First-principles data

Formula  Space group  System  Functional  Remark  Volume [Å3/atom]  measured
rutile tin dioxide  P42/mnm  (001) in-plane biaxial strain of -0.8%  LDA  -  11.6  unstrained SnO2 (P42/mnm): volume 11.97 Å³/atom (diffraction)
GaAlN2  P4/mmm  -2% uniaxial strain along [001]  optB88-vdW  -  9.1  -
zinc-blende ZnSe  F-43m  -0.8% biaxial strain in the (001) plane  SevenNet-0 (machine-learned potential)  -  23.5  unstrained ZnSe (F-43m): volume 22.55 Å³/atom (diffraction)
InAlN2  P3m1  (10-10) in-plane biaxial strain of -3.6%  PBE  -  12.8  -
β′-AuZn  -  at 20 GPa  rev-vdW-DF2  -  14.1  AuZn (Pm-3m) at ambient pressure: volume 15.48 Å³/atom (diffraction)
infinite-layer CaCuO2  -  -  PBEsol  -  11.5  -
mercury  P6/mmm  -  AM05  -  25.1  Hg (P21/c): volume 45.13 Å³/atom (diffraction)
B1 calcium sulfide  -  -  PBEsol  -  22.3  volume 23.03 Å³/atom (diffraction)
YScIn2N4  R-3m  -  LDA  -  12.3  -
aluminum nitride  -  (0001) in-plane biaxial strain of +2%  PET-OMat-S+D3(BJ) (machine-learned potential)  -  10.7  unstrained AlN (P63mc): volume 10.43 Å³/atom (diffraction)
zinc-blende InP  F-43m  -  GFN1-xTB (tight binding)  -  26.7  volume 25.03 Å³/atom (diffraction)
TaSbS2  P-6m2  -  r²SCAN+SOC  -  20.9  -
Cd4SeTe3  P-4m2  -  PBEsol  doubtful  32.6  -
B1 scandium nitride  -  -  CHGNet 0.3.0 (machine-learned potential)  -  11.6  volume 10.94 Å³/atom (diffraction)
TiSiC2  P3m1  -  PET-MAD-S 1.6 (machine-learned potential)  -  11.7  -
BaCu2As2  I4/mmm  -  r2SCAN  -  20.8  -
C15 HfZn2  Fd-3m  -  r2SCAN  -  16.1  volume 16.34 Å³/atom (diffraction)
Sr2ClF3  Pn-3m  -  LDA  -  18.5  -
MgZnO2  P4/mmm  (110) in-plane biaxial strain of +2.4%  PET-MAD-S 1.6 (machine-learned potential)  -  9.8  -
chalcopyrite zinc silicon arsenide  -  -  PBEsol  -  21.4  -
Na2HI  P4/mmm  -  MS2  -  27.3  -
wurtzite boron nitride  -  at 3 GPa  PET-MAD-S 1.6 (machine-learned potential)  -  5.8  BN (F-43m) at ambient pressure: volume 5.91 Å³/atom (diffraction)
hcp zinc  -  -  WC  -  13.5  volume 15.21 Å³/atom (diffraction)
2H-LiNbS2  -  -  LDA  -  15.0  volume 15.49 Å³/atom (diffraction)
hexagonal close-packed rhenium  -  at 10 GPa  PET-MAD-S 1.6 (machine-learned potential)  -  14.2  Re (P63/mmc) at ambient pressure: volume 14.71 Å³/atom (diffraction)
B2NP  P-4m2  -  PBEsol  -  8.5  -
hexagonal nickel selenide  -  -  PBEsol  -  14.7  volume 15.55 Å³/atom (diffraction)
MoWSi4  Cmmm  -  PBEsol  -  13.3  -
CaCdC2O6  R-3  -  PBEsol  -  11.8  -
NaAlGe  P4/nmm  -  PBEsol  -  21.1  volume 21.46 Å³/atom (diffraction)
zinc-blende ZnS  F-43m  +1.5% biaxial strain in the (001) plane  PBE  -  20.5  unstrained ZnS (F-43m): volume 19.78 Å³/atom (diffraction)
Mo6SiGe  Pm-3  -  PET-OMAD-S (machine-learned potential)  -  14.6  -